Calculated properties

Within r2SCAN meta-GGA, tetragonal AuI2Rb3 (#139) is found to have an electron effective mass of 0.61 m0.
Within HSE06 hybrid DFT, rhombohedral rubidium hydrosulfide (#160) (pressurized to 3 GPa) is found to have a calculated Eg (direct) of 4.569 eV.
Mg2SiO4 (Fd-3m) (-3.6% biaxial strain in the (001) plane) was studied in GGA-PBEsol, where its volume equals 9.0 Å^3/atom. Measurements on unstrained Mg2SiO4 (Fd-3m) find a volume of 9.36 Å³/atom (diffraction).
Within GGA-PBEsol, cubic GeIn (#227) is found to have a near-Fermi-level density of states (DOS, window half-width ≈ 0.2 eV) of 0.521 states/eV per atom.
TaWS3Te (P3m1) was studied in DFT-LDA, where its near-Fermi-level density of states (DOS, window half-width ≈ 0.2 eV) equals 0.444 states/eV per atom.
polar orthorhombic hafnia (#29) was studied in GGA-PBEsol, where its volume equals 10.9 Å^3/atom. In experiments on HfO2 (P21/c), the volume is 11.53 Å³/atom (diffraction).
Within PET-OMat-S (machine-learned potential), tetragonal Au2GeTe4Zn (#82) (same cell size and shape as Ag2ZnGeTe4) is found to have a lowest zone-center optical phonon frequency (negative if imaginary) of 19.49 cm⁻¹.
Within SevenNet-l3i5 (machine-learned potential), tetragonal AgBa2O6Sb (#87) is found to have a lowest zone-center optical phonon frequency (negative if imaginary) of 87.88 cm⁻¹.
Within HISS, cubic Ga4Mn (#229) ((001) biaxial strain, ε = +2%) is found to have a volume of 18.7 Å^3/atom.
Within PET-OMAD-S (machine-learned potential), tetragonal Rh5Ru (#123) is found to have a lowest zone-center optical phonon frequency (negative if imaginary) of 100.5 cm⁻¹.
MgPdInSn (P3m1) was studied in PET-MAD-S 1.6 (machine-learned potential), where its incompressibility equals 60 GPa.
Within r2SCAN meta-GGA, triclinic Ba4Ge3O12Sn (#1) is found to have an electron effective mass of 0.55 m0.
rhombohedral As3Ga7P3Sb (#160) (uniaxially strained by +1.2% along [0001]) was studied in r2SCAN meta-GGA, where its total energy per atom referenced to zero strain equals 1.462 meV per atom and its uniaxial normal stress (compression negative) equals 1.742 GPa.
A-type lanthana (uniaxially strained by -0.75% along [1-100]) was studied in WC, where its volume equals 16.1 Å^3/atom. In experiments on unstrained La2O3 (Ia-3), the volume is 18.62 Å³/atom (diffraction).
Cs2ZrF6 (P-3m1) was studied in HSE06 hybrid DFT, where its calculated Eg (direct) equals 9.283 eV.
Within r2SCAN meta-GGA, tetragonal BeBr4Cu2 (#121) is found to have a volume of 23.8 Å^3/atom.
monoclinic Cd3HgSSeTe2 (#8) was studied in GGA-PBEsol, where its volume equals 30.2 Å^3/atom.
Within LAK, TiAuIn (F-43m) is found to have a volume of 21.6 Å^3/atom.
Within HSE06 hybrid DFT, tetragonal FLaPbS2 (#129) (remark: without LO-TO splitting) is found to have a top zone-centre optical mode of 368 cm⁻¹.
Within revPBE0, wurtzite magnesium telluride (applied [11-20]–[1-100] shear of +1.5%) is found to have a calculated Eg (direct) of 4.029 eV. In the lab, unstrained MgTe (β, wurtzite, P63mc) shows a band gap of 3.49 eV (direct).
Within r2SCAN meta-GGA, rhombohedral GaSTi2 (#160) (remark: without LO-TO splitting) is found to have a top zone-centre optical mode of 405 cm⁻¹.
Ba3Zn2O5 (Immm) was studied in CHGNet 0.3.0 (machine-learned potential), where its lowest zone-center optical phonon frequency (negative if imaginary) equals -122.0 cm⁻¹.
Within SevenNet-0 (machine-learned potential), hexagonal As2BaTi (#194) ((0001) biaxial strain, ε = +3.6%) is found to have a total energy per atom referenced to zero strain of 13.96 meV per atom and an average in-plane stress (tensile positive) of 2.413 GPa.
orthorhombic NbRu7 (#42) was studied in PET-MAD-S 1.6 (machine-learned potential), where its volume equals 14.0 Å^3/atom.